According to GGA-PBE, Pd₃Fe in Pm-3m (fixed Ni₃Fe cell) has a N(E) within ~0.2 eV of E_F of 0.925 states/eV per atom, a ⟨v_F⟩ of 3.130 10⁵ m/s, a spin polarization near the Fermi level of -52.29 % and a highest spin moment of any atom of 2.809 μB. Experiment gives unstrained Pd3Fe (Cu3Au type, Pm-3m) an ordered moment of 2.7 μB (for Fe).
At the GGA-PBEsol level, Li₂VCoS₄ in C2/m shows a N(E) within ~0.2 eV of E_F of 0.406 states/eV per atom, a spin polarization near the Fermi level of 73.54 % and a highest spin moment of any atom of 1.531 μB.
At the DFT-LDA level, SnSiO4 in P321 (remark: without LO-TO splitting) shows a highest optical phonon frequency at Γ of 1173 cm⁻¹.
According to GGA-PBE, ScGe₂TaO₆ in Fm-3m has a theoretical density of 5.934 g/cm³, an avg. NN distance r_NN of 2.158 Å, an a of 8.056 Å and a mean distance d_avg of the 12 nearest atoms from the Ge site of 2.849 Å.
At the MACE-MPA-0+D3(BJ) (machine-learned potential) level, TiSi3O8 in P-6m2 (P-6m2 order with 50% unlike pairs) shows a formation energy per atom of -2.95 eV per atom.
According to MACE-MPA-0 (machine-learned potential), SbGaP2 in P3m1 (remark: doubtful: the cell is unstable against strain in DFT) has a C11 of 80.70 GPa, a C12 of 27.44 GPa, a C13 of -11.58 GPa, a C33 of 24.12 GPa and a C44 of -24.16 GPa.
At the DFT-LDA level, InSb in P6₃/mmc shows a calculated E_gap of 0.00 eV. When InSb (sphalerite, F-43m) is measured, the band gap is 0.17 eV (300 K, direct).
According to PBE+D3, Al2PSb in P-4m2 (+1.2% uniaxial strain along [100]) has a mean atomic volume of 24.9 A^3/atom.
At the GGA-PBEsol level, orthorhombic WSnO₄ shows a mean atomic volume of 13.6 A^3/atom. Measurements on WSnO4 (Pnna) find a volume of 13.65 Å³/atom (diffraction).
According to EAM (force field), TiCu in P3m1 has a C44 of 36.16 GPa, a ν_VRH of 0.355, a polycrystalline P-wave velocity of 4.882 km/s, an aggregate shear-wave velocity V_S of 2.317 km/s and an elastic Debye temperature θ_D of 312.8 K. In experiments on Cu0.5Ti0.5 (alloy, amorphous), the Debye temperature is 326 K (calorimetric, melt-spun ribbon, from low-temperature T^3 term, pulse calorimetry). In experiments on TiCu (amorphous), the Poisson's ratio is 0.36 (293 K).
According to rev-vdW-DF2, NbMo3Te8 in P-6m2 has a mean atomic volume of 25.6 A^3/atom.
At the B3LYP level, InGaAlAs₃ in P3m1 shows a calculated direct gap E_g,dir of 0.938 eV.
At the DFT-LDA level, Zn3In2Si3N8 in Pm (-1.5% uniaxial strain along [100]) shows a hole effective mass m_h* harmonically averaged over directions of 0.819 mₑ.
According to PBEsol+D3(BJ), a two-dimensional (2D) nanosheet of In₃Se₂S (remark: doubtful) has an E_vac − E_CBM of 4.45 eV.
According to GGA-PBE, MnSe in R-3m ((0001) in-plane biaxial strain of +2%) has a lattice strain Δd/d_0 of the (0001) planes of -1.782 %.
According to DFT-LDA, HfNbCr₂Al₂C₂ in P3m1 (fixed NbMoCr₂Al₂C₂ cell) has an avg. NN distance r_NN of 2.152 Å and a mean distance d_avg of the 3 nearest atoms from the Hf site of 2.181 Å.
At the HSE06@PBE level, AlBAs₂ in R3m (ε = +3.6% along [1-100], all other strain components zero) shows a calculated E_gap of 0.84 eV.
At the r2SCAN+rVV10 level, GeSb2S4 in R-3m (-1% biaxial strain in the (0001) plane) shows a lattice strain Δd/d_0 of the (0001) planes of 0.830 %.
At the MACE-MPA-0 (machine-learned potential) level, PtCu₃As₂ in P-4m2 ([001], [110] shear strain component = +3%) shows an energy relative to the unstrained structure of -0.005 meV per atom and a shearing stress (τ) of -0.072 GPa.
According to GGA-PBEsol, Ba2Cu3O4Cl2 in I4/mmm (+1.5% shear strain between [001] and [100]) has a N(E) within ~0.4 eV of E_F of 0.294 states/eV per atom, an energy relative to the unstrained structure of 0.126 meV per atom and a shearing stress (τ) of 0.215 GPa.
At the LDA+U level, zinc-blende ZnS in F-43m shows a calculated E_gap of 2.26 eV. In experiments on it, the band gap is 3.68 eV (cubic, 298 K).
According to GGA-PBE, InAlO3 in Cc (+3% uniaxial strain along [010]) has a d_max from In to its first coordination shell of 2.185 Å and a mean transverse normal strain of -1.025 %.
According to PBEsol0, CdZnIn₄O₈ in F-43m (at 20 GPa) has a calculated E_gap of 3.78 eV.
At the r²SCAN level, In₆AlGaSe₈ in Amm2 (fixed In₆AlGaTe₈ cell) shows a hole effective mass m_h* harmonically averaged over directions of 0.719 mₑ.